DD-r2SCANH with spin-orbit coupling run on Sc2GeTe4 [C2/m] finished: calculated energy band gap = 1.20 eV
r2SCAN run on Zr3In2N(110) surface [P4_132] finished: workfunction = 4.00 eV
r2SCAN run on La2Pt7Al12 [P-6] finished: net magnetization = 0.00 Bohr magnetons per atom
the study of a defect (r2SCAN, against HSE06's band edges) run on chalcopyrite CuInSe2 [I-42d], interstitial O finished: defect formation energy at mid-gap under the most favorable growth conditions = 1.51 eV, interstitial formation energy at mid-gap (elemental reference) = -0.38 eV
r2SCAN+rVV10 run on ZnGaPbSb3 [Imm2], (015) surface finished: surface energy = 0.55 J m⁻²
r2SCAN+rVV10 run on ScInS3 [I4_1/amd] finished: formation enthalpy = -1.46 eV per atom
HSE06 run on CaMn2O4 [Pbcm] finished: calculated energy band gap = 3.76 eV
HSE06 run on ordered Rb0.75Li0.25O2 [I4/mmm] (remark: the magnetic order is undecided) finished: largest atomic magnetic moment = 0.34 μ_B, saturation magnetization = 0.22 T, magnetic energy difference ΔE = E_other − EFM (lowest-energy other order) = 0.0 meV per magnetic atom
HSE06 run on Rb3Br2Cl [I4/mmm] finished: calculated direct band gap = 5.64 eV, calculated electronic band gap Eg with SOC included = 5.47 eV
r2SCAN+rVV10 run on ZnBeO2 [I-42d], neutral Zn vacancy (V_Zn) finished: change in total supercell magnetisation on introducing a vacancy = 2 μ_B
r2SCAN run on HfZrIr [Fmmm], (111) surface (remark: on (111), O next to Zr, H to Hf and Ir) finished: r2SCAN dissociative adsorption energy of H2O (adjacent fragments) = -2.34 eV
r2SCAN run on K3La(PO4)2 [P2_1/m] finished: average volume per atom = 14.6 Å³/atom
r2SCAN run on Tb3NbO7 [C2221], (011) surface (remark: 4f levels left out) finished: E_vac − E_CBM (semilocal DFT) = 3.11 eV, semilocal ionization energy = 6.40 eV
r2SCAN run on MnFeAl(110) surface [P4/nmm] finished: workfunction = 4.57 eV
r2SCAN run on MnFeGaO4 [Imma] finished: shear modulus G = 65 GPa, E-modulus = 173 GPa
LDA run on Y3GaN2 [P6_3/mmc] finished: formation enthalpy = -1.53 eV per atom
r2SCAN+rVV10 run on SrAg2SiS4 [I222] finished: K0 = 56 GPa
derived from a search for surface states (r2SCAN) run on ordered ZnSn0.5Ge0.5N2 [Pmn2_1] finished: surface-to-bulk band gap ratio (semilocal DFT) = 91 %
RPBE run on β1-Mg3In(0001) surface finished: RPBE-calculated hydrogen adsorption energy ΔE_H* = -0.06 eV
optB86b-vdW run on HfTe3 [P2_1/m] finished: net magnetization = 0.00 Bohr magnetons per atom
r2SCAN run on SrNiSn2 [Cmcm] finished: average volume per atom = 24.4 Å³/atom
r2SCAN run on ScFe4Al8 [I4/mmm] finished: largest atomic magnetic moment = 1.92 μ_B, saturation magnetization = 0.42 T, absolute value of the spin polarization at EF = 44 %, magnetic energy difference ΔE = E_other − EFM (lowest-energy other order) = 10 meV per magnetic atom [experiment: ordered moment 1.23 μB (single crystal, for Fe, 8 K, single-crystal neutron diffraction)]
r2SCAN run on Co4Pd5 [I4/mmm] finished: shear modulus G = 71 GPa, E-modulus = 190 GPa
r2SCAN run on Nb2NiSi2 [C2/m] finished: K0 = 214 GPa